DFT results

1. (1 0 0)-oriented HfGe$_{2}$F$_{8}$ surface [C2/m], terminated by Ge over 3 F, from the bulk band edges: HSE06 ionization potential 8.1 eV
2. (0 0 1)-oriented RuGa$_{2}$ surface [Fddd], terminated by RuGa$_{2}$ over RuGa$_{2}$, from the bulk band edges: r2SCAN ionization potential 4.1 eV
3. (1 1 $\bar{1}$)-oriented Cu$_{2}$Ga$_{2}$Te$_{3}$S surface [C2], terminated by Cu over Te, from the bulk band edges: HSE06 ionization potential 5.3 eV
4. (1 0 1)-oriented AgBiF$_{4}$ surface [I4$_{1}$/amd], terminated by half a layer of F over Ag, from the bulk band edges: r2SCAN ionization potential 6.4 eV
5. Si2TeSe3 [Cm], (20-1) surface, ending in Se over Se and 2 Si, from the bulk band edges: HSE06 ionization potential 6.1 eV
6. (1 1 $\bar{1}$)-oriented Zn$_{2}$Si$_{2}$AsP$_{3}$ surface [C2], terminated by ZnSiAsP over SiP, from the bulk band edges: r2SCAN ionization potential 5.5 eV
7. FeGaF6 [R-3], (10-14) surface, ending in 2 F over FeGaF2, from the bulk band edges: r²SCAN+U ionization potential 11.4 eV
8. (1 1 $\bar{1}$)-oriented Cu$_{2}$NiSiO$_{5}$ surface [C2/m], terminated by Cu over Cu and O, from the bulk band edges: r²SCAN+U ionization potential 5.5 eV
9. (0 1 0)-oriented perovskite calcium stannate surface, terminated by CaO over O, from the bulk band edges: r2SCAN ionization potential 5.2 eV; vs lab value: CaSnO3 (Pnma): ionisation energy = 8.207 eV (film, 17 nm, in situ UPS)
10. (21$\bar{3}$4)-oriented Sr$_{3}$MoO$_{6}$ surface [R$\bar{3}$], terminated by Sr over SrO$_{6}$, Sr and 2 Mo, from the bulk band edges: r2SCAN ionization potential 5.0 eV
11. (1 1 0)-oriented Rb$_{4}$Mg$_{3}$H$_{10}$ surface [Cmce], terminated by Rb over MgH$_{2}$, from the bulk band edges: r2SCAN ionization potential 4.6 eV
12. Nb2Rh2GaSb [I-42d], (001) surface, ending in Nb2GaSb over 2 Rh, from the bulk band edges: r2SCAN ionization potential 4.5 eV
13. ZrS [I41md], (101) surface, ending in half a plane of S over S and Zr, from the bulk band edges: r2SCAN ionization potential 4.7 eV
14. (0 0 1)-oriented Na$_{3}$Ca$_{2}$BiO$_{6}$ surface [Fddd], terminated by Na over CaO$_{2}$, from the bulk band edges: r2SCAN ionization potential 4.6 eV
15. Ba5Sb3F [I4/mcm], (001) surface, ending in half a plane of SbF over 2 Ba, from the bulk band edges: HSE06 ionization potential 3.8 eV
16. (1 0 0)-oriented Ca$_{2}$P$_{2}$Se$_{6}$ surface [P2$_{1}$/c], terminated by Se over Se and Ca, from the bulk band edges: HSE06 ionization potential 6.2 eV